First-principles data

When LiYbTe2 (P4/mmm) is calculated with PET-OMat-S (machine-learned potential), the cell volume per atom is 27.7 Å³/atom.
We ran DFT-r2SCAN on MoTa2Si2 (P4/mbm) and found that its cell volume per atom is 15.2 Å³/atom.
We ran DFT-PBEsol on TiIr2Ni (I-4m2) and found that its cell volume per atom is 13.3 Å³/atom.
When NiV2TiSi2 (R-3m) is calculated with DFT-r2SCAN, the cell volume per atom is 15.5 Å³/atom.
When InLaSe2 (Pm) is calculated with DFT-PBEsol, the cell volume per atom is 25.5 Å³/atom.
When Ga2InRh2La3 (Amm2) is calculated with DFT-PBEsol, the cell volume per atom is 23.4 Å³/atom.
When GaAlNb2 (C2/c) is calculated with DFT-PBEsol, the cell volume per atom is 16.4 Å³/atom.
We ran DFT-HSE06 on UPS (P4/nmm) (remark: doubtful) and found that its cell volume per atom is 19.9 Å³/atom. As measured, it has a volume of 19.34 Å³/atom (diffraction).
We ran DFT-HSE06 on ZnCa4O5 (I4) and found that its cell volume per atom is 13.1 Å³/atom.
We ran rigid-ion Morse (force field) on GeSiO4 (P-421m) (-0.8% biaxial strain in the (100) plane) and found that its cell volume per atom is 8.8 Å³/atom.
When Sn4CdSe5 (I4/m) (at 1.5 GPa) is calculated with DFT-r2SCAN, the cell volume per atom is 25.9 Å³/atom.
When Hg3ZnSTeSe2 (Amm2) is calculated with DFT-PBEsol, the cell volume per atom is 27.7 Å³/atom.
When Al2Ga3InCo6 (Cm) is calculated with DFT-r2SCAN, the cell volume per atom is 12.1 Å³/atom.
We ran SevenNet-l3i5 (machine-learned potential) on Ba2SrCaSe3S (Pm) and found that its cell volume per atom is 32.1 Å³/atom.
When Fe3Ni (Immm) (at 8 GPa) is calculated with EAM (force field), the cell volume per atom is 10.8 Å³/atom.
We ran DFT-r2SCAN on GaPd2Mn (Fm-3m) and found that its cell volume per atom is 14.6 Å³/atom.